First-principles data

Calculations on NaZn4As3 [R3m, rhombohedral] with DFT-r2SCAN yield a cell volume per atom of 20.5 Å3/atom. Measurements on NaZn4As3 (R-3m) find a volume of 20.61 Å³/atom (200 K, diffraction).
Calculations on CsLuSn2Se6 [P1, triclinic] with HSEsol yield a cell volume per atom of 32.9 Å3/atom.
Calculations on RbMn3TiO8 [Cm, monoclinic] with DFT-r2SCAN yield a cell volume per atom of 15.4 Å3/atom.
With DFT-r2SCAN, we obtain for CrRe2O6 [P4_2/mnm, tetragonal] a cell volume per atom of 10.4 Å3/atom.
Calculations on Mn6FeIr3 [I4_1md, tetragonal] with DFT-r2SCAN yield a cell volume per atom of 13.6 Å3/atom.
With DFT-r2SCAN, we obtain for LaTcRh2Ga2 [Cmmm, orthorhombic] a cell volume per atom of 17.8 Å3/atom.
With DFT-r2SCAN, we obtain for Ba2SrSb2 [Pnma, orthorhombic] a cell volume per atom of 42.4 Å3/atom.
Calculations on AgFeBr4 [P-42c, tetragonal] with r2SCAN+U yield a cell volume per atom of 33.8 Å3/atom.
With rev-vdW-DF2, we obtain for NSCl3 [P2_1/m, monoclinic] a cell volume per atom of 24.7 Å3/atom.
With r2SCAN+U, we obtain for Cs7Ni2Cl11 [C2/m, monoclinic] a cell volume per atom of 32.9 Å3/atom.
With DFT-r2SCAN, we obtain for CaRu2Si2 [I4/mmm] a cell volume per atom of 16.9 Å3/atom.
With r2SCAN+D4, we obtain for Hg5Al2I2Cl6 [P-1] a cell volume per atom of 31.4 Å3/atom.
With r2SCAN+rVV10, we obtain for Rb2Ni4O8(NO3) [P3m1, trigonal] a cell volume per atom of 14.8 Å3/atom.
With DFT-r2SCAN, we obtain for Hf2Se [P6_3/mmc, hexagonal] a cell volume per atom of 20.9 Å3/atom.
Calculations on PH4Br [P4/nmm, tetragonal] with r2SCAN+D4 yield a cell volume per atom of 12.8 Å3/atom.
Calculations on Ta2WOs [Fm-3m, cubic] with DFT-PBE yield a cell volume per atom of 16.6 Å3/atom.
With DFT-PBE, we obtain for Ba2Ag3P2I [R-3m] a cell volume per atom of 29.0 Å3/atom.
With DFT-r2SCAN, we obtain for WBe4C3 [P6_3/mmc, hexagonal] a cell volume per atom of 7.5 Å3/atom.
Calculations on CsAs3F10 [Cm, monoclinic] with DFT-r2SCAN yield a cell volume per atom of 20.0 Å3/atom.
With r2SCAN+rVV10, we obtain for SO2Cl2 [Fdd2, orthorhombic] a cell volume per atom of 20.7 Å3/atom.
Calculations on LiNi2ScO4 [Cmmm, orthorhombic] with r2SCAN+U yield a cell volume per atom of 9.5 Å3/atom.
Calculations on Li2ZnSiO4 [Pmn21] with DFT-PBE yield a cell volume per atom of 10.4 Å3/atom.
With DFT-r2SCAN, we obtain for Sr3Ir4Ga4 [I-43m, cubic] a cell volume per atom of 21.2 Å3/atom.
With DFT-PBE, we obtain for BaLuF5 [C2/c, monoclinic] a cell volume per atom of 15.1 Å3/atom.
Calculations on Rb3(OH)3·2H2O [Pm, monoclinic] with DFT-PBEsol yield a cell volume per atom of 12.4 Å3/atom.
Calculations on KBi3O4F2 [Cm, monoclinic] with DFT-r2SCAN yield a cell volume per atom of 17.6 Å3/atom.
Calculations on Hf3Ta2Si3C [P6_3/mcm, hexagonal] with DFT-r2SCAN yield a cell volume per atom of 15.5 Å3/atom.
Calculations on NaLu2TaO4F4 [I-4, tetragonal] with DFT-r2SCAN yield a cell volume per atom of 12.4 Å3/atom.
Calculations on CsGeI3 [R3m, rhombohedral] with DFT-PBE yield a cell volume per atom of 45.8 Å3/atom. Experiment gives it a volume of 42.79 Å³/atom (293 K, diffraction).
Calculations on MgTiN2 [I41/amd] (no spin) with DFT-r2SCAN yield a cell volume per atom of 9.7 Å3/atom.
Calculations on TlInSe2 [I-4m2] with r2SCAN+rVV10 yield a cell volume per atom of 28.7 Å3/atom. In experiments on TlInSe2 (I4/mcm), the volume is 27.77 Å³/atom (diffraction).
With DFT-r2SCAN, we obtain for CaY2ZrO6 [P2_1, monoclinic] a cell volume per atom of 13.5 Å3/atom.